r2SCAN gives InGaSb2 (R-3m) an a-axis length of 4.157 Å, a lattice constant c of 20.77 Å, a calculated density of 6.862 g/cc, an average nearest-neighbor distance of 2.919 Å and a minimum Ga–neighbor distance d_min of 2.876 Å.

r²SCAN+rVV10 gives SnClI (Pnma) an a-axis length of 8.522 Å, a lattice constant b of 4.387 Å, a lattice constant c of 10.14 Å, a calculated density of 4.925 g/cc and an average nearest-neighbor distance of 2.772 Å. As measured, it has a = 8.42, b = 4.43, c = 10.04 Å (X-ray diffraction, on the paper's own axes).